BaBe2ZnB2O6F2 (P-3): calculated and measured properties

Lattice constant a: lab: 4.6 Å (293 K, X-ray diffraction) | calculated: r²SCAN 4.599 Å; HSE06 4.597 Å
Lattice constant c: lab: 7.704 Å (293 K, X-ray diffraction) | calculated: HSE06 7.786 Å; r²SCAN 7.684 Å